Zr3NiN (zirconium nickel nitride) (space group Cmcm, No. 63) was studied in optPBE-vdW, where its ΔHf equals -1.04 eV per atom.
Ta2NbN3 (space group Ima2) was studied in PET-OMat-S (machine-learned potential), where its Hill-averaged shear modulus GH equals 175.9 GPa, its VRH Young's modulus equals 441.7 GPa, its Poisson's ratio (Hill) equals 0.255, its vL (polycrystal) equals 6.732 km/s, its transverse acoustic velocity vT in polycrystalline form equals 3.859 km/s and its θD^el equals 563.2 K.
Within r2SCAN, BeHg3Te3S (space group R3m) is found to have an average volume per atom of 29.4 Å3/atom.
Within LDA, CsKLi2S2 (cesium potassium lithium sulfide) (space group P4mm, No. 99) (fixed CsKLi2Se2 cell) is found to have a theoretical VBM–CBM gap of 2.33 eV.
Cd3SSeTe (space group Imm2) was studied in r2SCAN, where its lowest Γ-point phonon frequency excluding acoustic modes (imaginary reported as negative) equals 35.48 cm-1.
ZrNi6Al intermetallic (space group P4/mmm, No. 123) was studied in TM, where its near-Fermi-level density of states (DOS, window half-width ≈ 0.2 eV) equals 0.730 states/eV per atom.
ZnIn3AsTe4 (space group P1, No. 1) was studied in r²SCAN+D4, where its average volume per atom equals 32.5 Å3/atom.
AgInGeTe2S2 (space group C2, No. 5) was studied in PET-OMat-S (machine-learned potential), where its bulk modulus B equals 24 GPa.
Within r2SCAN, KRbAg2O4 (potassium rubidium silver oxide) (space group Amm2, No. 38) (P = 2.5 GPa) is found to have an a of 5.919 Å, a unit-cell parameter b of 3.876 Å, a lattice parameter c of 12.44 Å, a ρ_calc of 4.703 g cm⁻³, an average nearest-neighbor distance of 2.163 Å and a minimum first-shell coordination distance d_min of O of 1.987 Å.
Within r2SCAN, VFeF6 (vanadium iron fluoride) (space group R-3, No. 148) ((0001) biaxial strain, ε = -1%) is found to have a lowest Γ-point phonon frequency excluding acoustic modes (imaginary reported as negative) of 126.5 cm-1.
Within r2SCAN, ordered Sr0.5Ca0.5S (space group R-3m, No. 166) ((10-10) in-plane biaxial strain of +3%, no out-of-plane cell relaxation) is found to have an average nearest-neighbor distance of 2.940 Å, a minimum first-shell coordination distance d_min of S of 2.912 Å and a longest S bond length in the first coordination shell of 3.061 Å.
ZnO (space group P42/mnm) (+0.8% uniaxial strain along [001]) was studied in evGW0@r²SCAN, where its theoretical direct band gap equals 2.756 eV. When unstrained ZnO (P63mc) is measured, the band gap is 3.37 eV (300 K).
Within PBEsol, rock salt yttrium monophosphide (space group Fm-3m, No. 225) is found to have an average volume per atom of 22.0 Å3/atom. Experimentally, YP (Fm-3m) has a volume of 22.57 Å³/atom (diffraction).
Within SevenNet-0 (machine-learned potential), CsRbS2 (space group Imm2) is found to have a bulk modulus B of 14 GPa.
Within GFN1-xTB (tight binding), Ga2AlP2As (space group I-4m2, No. 119) is found to have a Hill-averaged shear modulus GH of 34.70 GPa, a VRH Young's modulus of 88.38 GPa, a c11 of 118.6 GPa, a c12 of 29.41 GPa, a c13 of 48.72 GPa and a c33 of 94.53 GPa.
Within BLYP, MgPb2SSe2 (space group Cmc21, No. 36) (remark: doubtful: it relaxed to a cell whose proportions differ from the given one's by over 8%) is found to have a direction-averaged hole mass mh (harmonic mean) of 0.643 m_0.